Q: What does PBEsol+U give for ZrHf2SiO8 (Amm2, orthorhombic)?
A: The calculated lowest direct band-gap energy E_dir is 3.539 eV.

Task: estimate the hybrid DFT (HSE06) result for Al3PAsSb (Imm2, orthorhombic).
Answer: calculated lowest direct band-gap energy E_dir 1.928 eV

Task: estimate the DFT (PBE) result for Hf2Si3Ge5 (R3m, rhombohedral) (remark: doubtful: the gap is so narrow that the bands may be crossed or inverted).
Answer: calculated lowest direct band-gap energy E_dir 0.203 eV

Task: estimate the DFT (PBEsol) result for ZrSiC2 (P3m1, trigonal) (+0.8% (0001) biaxial strain).
Answer: calculated lowest direct band-gap energy E_dir 0.963 eV

Measurements on unstrained ZrBaO3 (cubic perovskite, Pm-3m) find a smallest direct gap of 4.89 eV (UV-visible transmittance).
Task: estimate the SCAN result for cubic ZrBaO3 (+1.6% biaxial (110) strain at constant perpendicular cell length).
Answer: calculated lowest direct band-gap energy E_dir 3.777 eV

Q: What does hybrid DFT (HSE06) give for Ge2BiSbTe5 (Cm, monoclinic)?
A: The calculated lowest direct band-gap energy E_dir is 0.472 eV.

Q: What does DFT (PBE) give for O3-ScNaO2 (uniaxial strain ∥ [0001]: -1.2%)?
A: The calculated lowest direct band-gap energy E_dir is 4.629 eV.

Q: What does r2SCAN+rVV10 give for Al2BiLaO6 (Imm2, orthorhombic)?
A: The calculated lowest direct band-gap energy E_dir is 3.938 eV.